{"formula": "1T-chromium ditelluride", "xc": "MS2", "cell volume per atom [Å³ per atom]": 25.1}
{"formula": "rock-salt rubidium iodide", "sg": "Fm-3m, cubic", "experiment": "volume = 49.21 Å³/atom (diffraction)", "xc": "AM05", "cell volume per atom [Å³ per atom]": 51.7}
{"formula": "tetragonal FeTe", "sg": "P4/nmm", "experiment": "FeTe (P63/mmc): volume = 17.67 Å³/atom (diffraction)", "xc": "r2SCANh", "cell volume per atom [Å³ per atom]": 27.5}
{"formula": "rhombohedral caesium iodate", "sg": "R3m, rhombohedral", "experiment": "volume = 20.37 Å³/atom (296 K, diffraction)", "xc": "DFT-HSE06", "cell volume per atom [Å³ per atom]": 21.2}
{"formula": "Zn2MoO4(TeO3)", "sg": "P21", "experiment": "volume = 14.14 Å³/atom (293 K, diffraction)", "xc": "BLYP", "cell volume per atom [Å³ per atom]": 15.8}
{"formula": "cubic thallium monoiodide", "experiment": "volume = 36.99 Å³/atom (diffraction)", "xc": "DFT-PBE", "cell volume per atom [Å³ per atom]": 39.3}
{"formula": "orthorhombic dilithium metasilicate", "sg": "Cmc2_1, orthorhombic", "experiment": "volume = 9.83 Å³/atom (298 K, diffraction)", "xc": "DFT-PBE", "cell volume per atom [Å³ per atom]": 10.1}
{"formula": "orthorhombic Ag5SbS4", "sg": "Cmc2_1, orthorhombic", "experiment": "volume = 21.06 Å³/atom (diffraction)", "xc": "vdW-DF3-opt2", "cell volume per atom [Å³ per atom]": 20.6}
{"formula": "Nb2C", "sg": "Pnma", "xc": "r2SCANh", "cell volume per atom [Å³ per atom]": 14.0}
{"formula": "MnGeAs2", "sg": "I-42d", "xc": "optB86b-vdW", "cell volume per atom [Å³ per atom]": 23.0}
{"formula": "α-Ta5Si3", "sg": "I4/mcm", "experiment": "volume = 15.76 Å³/atom (diffraction)", "xc": "vdW-DF-cx", "cell volume per atom [Å³ per atom]": 15.7}
{"formula": "eta-TiNi3", "sg": "P63/mmc", "experiment": "volume = 11.67 Å³/atom (diffraction)", "xc": "DFT (LDA)", "cell volume per atom [Å³ per atom]": 10.9}
{"formula": "cubic Pt2Er", "sg": "Fd-3m, cubic", "experiment": "volume = 18.11 Å³/atom (diffraction)", "xc": "RPBE", "cell volume per atom [Å³ per atom]": 19.1}
{"formula": "tetragonal Mn2BaSb2", "sg": "I4/mmm, tetragonal", "xc": "DFT-r2SCAN", "cell volume per atom [Å³ per atom]": 28.2}
{"formula": "antifluorite disodium selenide", "experiment": "volume = 26.31 Å³/atom (diffraction)", "xc": "DFT (LDA)", "cell volume per atom [Å³ per atom]": 24.4}
{"formula": "OsTe2", "sg": "Pa-3", "experiment": "volume = 21.81 Å³/atom (diffraction)", "xc": "DFT-PBE", "cell volume per atom [Å³ per atom]": 22.6}
{"formula": "CeOs4P12", "sg": "Im-3", "xc": "BEEF-vdW", "cell volume per atom [Å³ per atom]": 15.8}
{"formula": "antifluorite dimagnesium plumbide", "experiment": "volume = 26.62 Å³/atom (diffraction)", "xc": "MS2", "cell volume per atom [Å³ per atom]": 26.6}
{"formula": "ferroelectric lithium metatantalate", "experiment": "volume = 10.57 Å³/atom (293 K, diffraction)", "xc": "DFT (LDA)", "cell volume per atom [Å³ per atom]": 10.2}
{"formula": "demicheleite-(I) (bismuth thioiodide)", "experiment": "volume = 29.62 Å³/atom (diffraction)", "xc": "HSE06+D3", "cell volume per atom [Å³ per atom]": 28.6}
{"formula": "trigonal strontium digermanide", "experiment": "volume = 25.11 Å³/atom (diffraction)", "xc": "revPBE", "cell volume per atom [Å³ per atom]": 26.7}
{"formula": "RDP (rubidium dihydrogen orthophosphate)", "sg": "I-42d, tetragonal", "experiment": "RbH2PO4 (Fdd2): volume = 13.04 Å³/atom (diffraction)", "xc": "r2SCAN0", "cell volume per atom [Å³ per atom]": 12.8}
{"formula": "zinc gallium oxide spinel", "xc": "r2SCANh", "cell volume per atom [Å³ per atom]": 10.2}
{"formula": "monoclinic zirconium(IV) oxide", "sg": "P2_1/c, monoclinic", "experiment": "volume = 11.70 Å³/atom (diffraction)", "xc": "r2SCAN+D3", "cell volume per atom [Å³ per atom]": 11.7}
{"formula": "orthorhombic CsGeB3O7", "sg": "Pna2_1, orthorhombic", "experiment": "volume = 13.69 Å³/atom (293 K, diffraction)", "xc": "BEEF-vdW", "cell volume per atom [Å³ per atom]": 14.7}
{"formula": "tetragonal zinc manganese oxide", "sg": "I4_1/amd, tetragonal", "experiment": "volume = 10.80 Å³/atom (diffraction)", "xc": "vdW-DF-cx", "cell volume per atom [Å³ per atom]": 10.7}
{"formula": "cubic cobalt triantimonide", "sg": "Im-3, cubic", "experiment": "volume = 23.69 Å³/atom (diffraction)", "xc": "r2SCAN+D4", "cell volume per atom [Å³ per atom]": 22.9}
{"formula": "phenakite-type dilithium tetrafluoroberyllate", "experiment": "volume = 10.82 Å³/atom (diffraction)", "xc": "optB86b-vdW", "cell volume per atom [Å³ per atom]": 11.0}
{"formula": "AlB2-type ScB2", "sg": "P6/mmm", "experiment": "volume = 10.08 Å³/atom (diffraction)", "xc": "vdW-DF2", "cell volume per atom [Å³ per atom]": 10.3}
{"formula": "hexagonal Ga3Pr3Ge2O10S3", "sg": "P-62c, hexagonal", "xc": "r2SCAN+D3", "cell volume per atom [Å³ per atom]": 15.4}
{"formula": "Ni2HfGa", "sg": "Fm-3m", "experiment": "volume = 13.81 Å³/atom (diffraction)", "xc": "RPBE", "cell volume per atom [Å³ per atom]": 14.5}
{"formula": "Pd2ZrGa", "sg": "Fm-3m", "xc": "DFT-r2SCAN", "cell volume per atom [Å³ per atom]": 16.5}